DFT-PBEsol gives NaAuCl4 (#15) a formation energy of -0.88 eV/atom. DFT (LDA) predicts that CsKGe2Bi2 (#156) has a volume of 33.8 Å³/atom. Stillinger-Weber (force field) predicts that Cd2Hg6S5Te3 (P3m1) has a shear modulus (Hill average) of 19.53 GPa, a Young's modulus (Hill average) of 52.24 GPa, an elastic constant C11 of 76.85 GPa, an elastic constant C12 of 40.53 GPa, an elastic constant C13 of 39.16 GPa and an elastic constant C33 of 90.73 GPa. PET-OMat-S (machine-learned potential) predicts that Bi2YInO6 (#7) (biaxially strained by +2.4% in the (001) plane) has an energy relative to the unstrained cell of 9.397 meV/atom and a mean in-plane stress, positive in tension of 4.109 GPa. rMS-RPBEl predicts that VAu4 (#12) has a density of states within about 0.4 eV of the Fermi level of 0.509 states/eV per atom and a largest spin moment on one atom of 2.072 μB. As measured, VAu4 (I4/m) has an ordered moment of 1 μB (for V, pulsed-field magnetization). hybrid DFT (HSE06) gives ZrMo2SiC4 (#156) (biaxially strained by -0.5% in the (11-20) plane) a calculated band gap of 0.00 eV. DFT-PBEsol predicts that Ga4AlN2As3 (#160) (biaxially strained by +2% in the (0001) plane) has a volume of 18.2 Å³/atom. DFT-PBEsol predicts that AsBi3Se2Te4 (#44) has a density of states within about 0.2 eV of the Fermi level of 0.544 states/eV per atom. MS2 predicts that Fe3Ni5 (#123) has a calculated band gap of 0.00 eV. PET-MAD-S 1.6 (machine-learned potential) gives Zr2GeP3 (P-4m2) a formation energy of -1.00 eV/atom. PET-OMat-S (machine-learned potential) predicts that Li2MgHgN2 (R3m) has a volume of 12.1 Å³/atom. SevenNet-l3i5+D3(BJ) (machine-learned potential) predicts that BaPb2GaO4F (#140) has a volume of 16.0 Å³/atom. hybrid DFT (HSE06) predicts that YCoF5 (#15) has a largest spin moment on one atom of 2.793 μB. PET-OMat-S (machine-learned potential) predicts that KScIn2Br6 (#146) has an elastic constant C44 of 5.22 GPa, a Poisson's ratio (Hill average) of 0.379, a longitudinal speed of sound in a polycrystal of 2.138 km/s, a transverse speed of sound in a polycrystal of 0.944 km/s and an elastic Debye temperature of 94.50 K. SevenNet-0 (machine-learned potential) gives strontium orthostannate (Sr2SnO4) (#64) a volume of 15.4 Å³/atom. DFT (r2SCAN) predicts that silver pyrosilicate (Ag6Si2O7) (#13) (+1.5% [010] uniaxial strain) has a lattice constant a of 7.911 Å, a lattice constant b of 5.367 Å, a lattice constant c of 10.54 Å, a density of 6.678 g/cm³, a mean distance to the nearest neighbour of 1.875 Å and a shortest distance from Ag to its first shell of neighbours of 2.176 Å. In the lab, unstrained Ag6Si2O7 (monoclinic, P2/c) shows a density of 6.58 g/cm³ (single crystal). DFT (r2SCAN) gives Ba2CN2Cl2 (#12) a mean electron effective mass of 0.49 m_e. DFT (r2SCAN) predicts that CuPdAu7 (#162) (remark: doubtful) has an energy relative to the P312 order of 7.918 meV/atom. DFT-PBEsol predicts that Pd2NiSi4 (#12) (+0.8% [100] uniaxial strain) (remark: doubtful: it relaxed to a cell whose proportions differ from the given one's by over 8%) has a volume of 14.6 Å³/atom. HISS predicts that C6H16O14 (P-1) (-1% biaxial strain in the (001) plane) has a mean electron effective mass of 0.68 m_e. PET-OMAD-S (machine-learned potential) gives Cd2Be4Se3Te3 (#156) (biaxially strained by +0.8% in the (0001) plane) an energy relative to the unstrained cell of 0.969 meV/atom and a mean in-plane stress, positive in tension of 0.821 GPa. DFT-PBEsol gives ZrNbAg12Sb2 (#139) a formation energy of 0.15 eV/atom. r²SCAN+rVV10 predicts that Hf4O4TeS3 (#107) (I4mm-type order, 43% pairs of dissimilar atoms) (remark: doubtful: it includes the strain energy of another functional's geometry) has an energy relative to the I4mm order with 57% unlike pairs of -0.007 meV/atom. DFT (r2SCAN) gives Pd2AuBi4 (#166) (pressurized to 1 GPa) a lattice constant a of 4.586 Å, a lattice constant c of 28.63 Å, a density of 11.90 g/cm³, a mean distance to the nearest neighbour of 2.843 Å, a shortest distance from Pd to its first shell of neighbours of 2.779 Å and a longest distance from Pd to its first shell of neighbours of 3.025 Å.